rock-salt zirconium(III) nitride (Fm$\bar{3}$m, cubic), external pressure of 8 GPa
functional: DFT (PBEsol)
density of states within about 0.2 eV of the Fermi level: 0.316 states/eV per atom
mean Fermi velocity: 10.59 10⁵ m/s
Drude plasma energy (mean over directions): 9.148 eV
resistivity times mean free path, ρλ (mean over directions): 6.429 10⁻¹⁶ Ω m²
experimental value: ZrN (Fm-3m): plasma energy = 7.35 eV (film, 295 K, Drude-Lorentz fit to published optical spectra)

FeNiP$_2$Br$_2$ (Pm, monoclinic), external pressure of 6 GPa
functional: r²SCAN+rVV10
density of states within about 0.2 eV of the Fermi level: 0.505 states/eV per atom

ZrTi2NiSi4 (Pm), +4.5% shear strain between [100] and [010]
functional: DFT (PBE)
density of states within about 0.2 eV of the Fermi level: 0.581 states/eV per atom
energy relative to the unstrained cell: 6.479 meV/atom
shear stress: 3.057 GPa

LaB6 (Pm-3m), -2% biaxial strain in the (111) plane
functional: r2SCAN meta-GGA
density of states within about 0.2 eV of the Fermi level: 0.127 states/eV per atom
energy relative to the unstrained cell: 9.403 meV/atom
mean in-plane stress, positive in tension: -7.215 GPa